LaGdGe2Sn2 (Pmm2), 2 + 2 superlattice by PBE -> density 6.978 g/cm³, mean distance to the nearest neighbour 2.858 Å, lattice constant a 4.234 Å, lattice constant b 4.237 Å, lattice constant c 18.01 Å, mean distance from La to its 12 nearest neighbours 3.469 Å
PtSe2, sheet, two layers, parallel, Se over Pt by HSE06 -> calculated band gap 1.23 eV
GeBiSbTe4, sheet, two layers, turned 180°, Te over a deeper Te by HSE06 -> calculated band gap 0.18 eV
face-centered cubic Pt by PBE -> lattice constant a 3.968 Å, density 20.74 g/cm³, mean distance to the nearest neighbour 2.806 Å, mean distance from Pt to its 12 nearest neighbours 2.806 Å; vs experimental value: a = 3.92 Å (fcc), density 21.5 g/cm³ (fc cubic, 293 K)